Computed values

With r2SCAN0, we obtain for AgCa8Sr23O32 in P4/mmm, no. 123 a crystal density of 4.78 g/cm^3 and a formation energy with respect to competing phases of 52 meV atom⁻¹.
With r2SCAN+rVV10, we obtain for the (001) surface of Sc2Al3 in Fdd2 a surface energy of 1.71 J m⁻².
Calculations on the (111) surface of Bi31FeO32Se16 in P4mm with r²SCAN (remark: perhaps lowered by a distortion) yield a surface energy of 0.49 J m⁻².
With r²SCAN, we obtain for PtIn in C2/m a crystal density of 13.64 g/cm^3, a formation energy with respect to competing phases of 55 meV atom⁻¹, an E_coh of 4.60 eV/atom and a Fermi-level density of states of 0.33 per eV per atom.
With r²SCAN, we obtain for Pt2Zr4N in Fd-3m, no. 227 an average volume per atom of 17.5 Å3/atom.
Calculations on an Al15Mg2Ba2(11-20) slab in R-3m, no. 166 with r²SCAN yield a surface energy of 0.88 J m⁻².
With r²SCAN, we obtain for MgIr2O6 in P42/mnm a magnetization M of 0.00 Bohr magnetons per atom.
With LDA, we obtain for Cu2GeTe3 in Imm2, no. 44 an average volume per atom of 25.4 Å3/atom.
With r2SCAN+U, we obtain for Cr7P6O24 in P-1, no. 2 a ΔE_f of -2.41 eV/atom.
Calculations on a Pd5Y3(11-21) slab in P-62m, no. 189 with r²SCAN (remark: on the first side of (11−21), C next to Y, H to Pd and Y) yield an activation barrier E_a for CH4(ads) dissociation calculated with the r2SCAN functional of 0.97 eV, a r2SCAN activation energy for CH4 dissociation from the gas phase of 0.761 eV, an E_FS(CH4 dissociation, adjacent fragments, r²SCAN) of -0.17 eV and a transition-state (TS) energy for CH4 splitting at the r2SCAN level of 0.76 eV.
With r2SCAN+rVV10, we obtain for the neutral lanthanum vacancy in GaLaTe2 in Cmcm, no. 63 (La-rich growth conditions) a ΔE_f of 4.71 eV.
Calculations on PdCo3 in P6_3/mmc, no. 194 with r²SCAN yield a theoretical band-gap energy of 0.00 eV.
Calculations on a Bi8Zn3La4(101) slab in I-42m, no. 121 with r2SCAN+rVV10 yield a WF of 3.79 eV.
With r²SCAN, we obtain for Chevrel phase Mo6LiSe8 in R-3, no. 148 a crystal density of 6.43 g/cm^3, a formation energy with respect to competing phases of 25 meV atom⁻¹, an E_coh of 4.40 eV/atom and a Fermi-level density of states of 0.59 per eV per atom.
With HSE06, we obtain for BaSiN2 in Cmce, no. 64 a theoretical E_g (direct) of 4.28 eV. In the lab, it shows a band gap of 4.1 eV (powder, diffuse reflectance).
Calculations on ordered Ge0.125Si0.875 in P-43m, no. 215 with an optimally tuned hybrid (PBE-based) yield a tuned fraction of short-range exact exchange of 20.7 % and a quadratic spread of the Wannier function used to tune the functional of 2.13 Å².
Calculations on a B1 InSe(111) slab with r²SCAN yield a WF of 3.90 eV. As measured, InSe (R3m) has a work function of 4.5 eV ((001) face, XPS secondary-electron cutoff).
Calculations on a ZrAl3-type Pd3Mn(114) slab with r²SCAN yield a ΔE_H* (r2SCAN) of -0.55 eV.
Calculations on ZnBa7As16S32 in P1, no. 1 with HSEsol yield an average volume per atom of 25.8 Å3/atom.
With derived from HSE06, and from the study of self-trapping (r2SCAN, with the carrier's self-interaction removed), with any spin-orbit correction, we obtain for ordered Ba0.5Ca0.5Ga2O4 in Imm2, no. 44 a theoretical bandgap with any SOC correction, minus the depth of the hole polaron level of 2.23 eV.
Calculations on TaWTe4 in Pmn21 with r2SCAN+rVV10 yield a ΔE_f of -0.25 eV/atom.
Calculations on the (131) surface of Hf2TiC2 in C2/m (slab: large) with RPBE yield a RPBE-calculated hydrogen adsorption energy ΔE_H* of -0.814 eV.
With r2SCAN+rVV10, we obtain for In3Ca8 in P-1, no. 2 a ΔE_f of -0.42 eV/atom.
With HSE06, we obtain for BeGeN2 in C222, no. 21 a theoretical band-gap energy of 4.42 eV. Experimentally, BeGeN2 (Pmc21) has a band gap of 4.9 eV (powder, diffuse reflectance).